| Formula | Space group | measured | Method | Remark | Result |
|---|---|---|---|---|---|
| In5 Ir1 | Pmma | - | r²SCAN | - | formation enthalpy -0.18 eV atom⁻¹ |
| Li1 Sc1 Se1 Te1 | P3m1 | - | r2SCAN+rVV10 | - | m*_DOS (electrons) 3.9 m₀; effective density of states for electrons at T = 300 K 2e+20 cm⁻³; energy separation to the next conduction band 0.99 eV; effective mass of a hole (m*_h) 0.43 m₀; valence band DOS mass 1.1 m₀; 300 K effective density of valence-band states N_V 2.9e+19 cm⁻³ |
| Ba1 Mg1 Sr4 | P4/mmm | - | r²SCAN | - | d_NN(Sr–Mg) 3.64 Å; nearest-neighbour Sr–Sr distance 4.12 Å; nearest-neighbour Ba–Ba distance 4.24 Å |
| Pd2 Sc3 Zn9 | Immm | - | r²SCAN | - | electronic density of states at the Fermi level N(E_F) 0.51 per eV per atom |
| Sc3Mn2PdGe3 | Amm2 | - | r²SCAN | - | volume dependence of the magnetic moment, ∂ln m/∂ln V 0.63; bulk modulus B 103 GPa |
| Cu1 O6 Pd2 Pt1 | Cmmm | - | r2SCAN+U | - | CIELAB lightness 71; CIE a* -1; CIELAB yellow-blue coordinate b* -4; chroma (C*_ab) 4 |
| thallium tantalum selenide (Tl3TaSe4) | I-43m | - | r2SCAN+rVV10 | - | dE_g/dP -129 meV/GPa; computed slope of E_g versus the natural logarithm of volume 3.34 eV; computed change in the smallest direct energy gap per unit volumetric strain 3.34 eV; bulk modulus B 25.9 GPa |
| C5 Hf6 | C2/m | - | r²SCAN | - | electronic density of states at the Fermi level N(E_F) 0.21 per eV per atom |
| Bi1 F11 Pd2 | I4/mcm | - | r²SCAN | - | number of 6s electrons per bismuth atom in filled states 1.8; centroid of the occupied Bi 6s PDOS (E_VBM = 0) -7.83 eV; number of 6p electrons per bismuth atom in filled states 0.8; centroid of the occupied Bi 6p PDOS (E_VBM = 0) -4.94 eV; number of 4d electrons per palladium atom in filled states 7.5; centroid of the occupied Pd 4d PDOS (E_VBM = 0) -3.53 eV |
| Cu1 Ge1 In1 S4 | I-4 | - | r²SCAN | - | centroid of the occupied Ge 4s PDOS (E_VBM = 0) -10.34 eV; number of 4p electrons per germanium atom in filled states 2.2; number of 3p electrons per sulfur atom in filled states 4.6; centroid of the occupied S 3p PDOS (E_VBM = 0) -3.23 eV |
| Fe2Ni8Ir | C2/m | - | r²SCAN | - | computed E_g 0.00 eV |
| B1 Cl1 O7 Tm4 | P2_1/c | - | r2SCAN shifted to the HSE06 gap | - | refractive index n at 8° from [100] (λ = 589 nm) 1.85; refractive index along the b axis at 589 nm 1.90; refractive index at 589 nm nearly normal to the ab plane 1.90 |
| B6 Ba7 O18 Tl1 | R-3 | - | r²SCAN | - | total DOS at the Fermi energy calculated with SOC 0.37 per eV per atom |
| Co1 Fe5 Pt4 | Pmmm | - | r²SCAN | - | nearest-neighbour Fe–Fe distance 2.45 Å; d_NN(Fe–Co) 2.57 Å; d_NN(Fe–Pt) 2.65 Å |
| Br6 Er1 In1 Sr1 | P-31c | - | r2SCAN+rVV10 shifted to the HSE06 gap | - | long-wavelength limit of the optical refractive index n_∞ 1.89; optical permittivity ε_opt 3.57; n(589 nm) 1.95; long-wavelength refractive-index anisotropy 0.020; birefringence at a wavelength of 589 nm 0.020; Abbe number 19 |
| galena (PbS) | Fm-3m | refractive index = 4 (at 10600 nm, 298 K), electronic permittivity = 18.5 (NaCl type) | r2SCAN+rVV10 shifted to the HSE06 gap | - | long-wavelength limit of the optical refractive index n_∞ 3.71; optical permittivity ε_opt 13.7; n(589 nm) 4.49; photon energy at which the direct absorption coefficient reaches 1 μm⁻¹ 0.94 eV; computed absorption edge offset above E_g 0.13 eV; photon energy at which the direct absorption coefficient reaches 10 μm⁻¹ 1.99 eV |
| Ag3 As2 Fr1 K2 | R-3m | - | r2SCAN+rVV10 | - | energy separation between the two highest valence bands 0.00 eV |
| Ga2 Ti1 Zn1 | P4/mmm | - | r²SCAN | - | zz component of the Ti electric-field-gradient tensor in its principal axis system 0.46 ×10²¹ V/m²; asymmetry parameter of the electric field gradient at Ti 0.00; abs(C_Q) for Ti 2.75 MHz; highest Ti NQR frequency 0.589 MHz; zz component of the Zn electric-field-gradient tensor in its principal axis system 4.31 ×10²¹ V/m²; asymmetry parameter of the electric field gradient at Zn 0.00 |
| Co2 F2 Mg1 O8 P2 | P-1 | - | r2SCAN+U | - | average Bader charge of Mg 1.78 e; average Bader charge of Co 1.88 e; average Bader charge of P 3.89 e; average Bader charge of O -1.47 e; average Bader charge of F -0.78 e |
| Sr3Mn2WO9 | P-3m1 | - | r2SCAN+U | metallic, and in good metals electrons carry most of the heat | K/μ 1.81; longitudinal speed of sound 6.60 km/s; transverse speed of sound 3.72 km/s; average acoustic velocity 4.14 km/s; Debye temperature θ_D 535 K; minimum lattice thermal conductivity κ_min 1.5 W/(m K) |
| C12H32Cl2MgN4O6 | P-1 | - | r2SCAN+rVV10 shifted to the HSE06 gap | - | photon energy at which the direct absorption coefficient reaches 1 μm⁻¹ 5.94 eV; computed absorption edge offset above E_g 0.05 eV; photon energy at which the direct absorption coefficient reaches 10 μm⁻¹ 6.13 eV; α_direct at λ = 589 nm 0.00 per μm; η_max of an ideal 0.5 μm thick solar cell (direct transitions only) 0.0 % |
| ZnGeN2 | I-42d | ZnGeN2 (alloy, P63mc): refractive index = 2.35 (film, at 632.8 nm, rutile prism coupling) | r2SCAN shifted to the HSE06 gap | - | long-wavelength limit of the optical refractive index n_∞ 2.25; optical permittivity ε_opt 5.08; n(589 nm) 2.33; long-wavelength refractive-index anisotropy 0.004; birefringence at a wavelength of 589 nm 0.008; Abbe number 20 |
| Ga3 Pr5 | P4/ncc | - | r²SCAN | - | formation enthalpy -0.54 eV atom⁻¹ |
| Ag3 Cl7 Ir1 | Cm | - | r2SCAN+rVV10 | - | cell volume per atom 23.0 Å3/atom |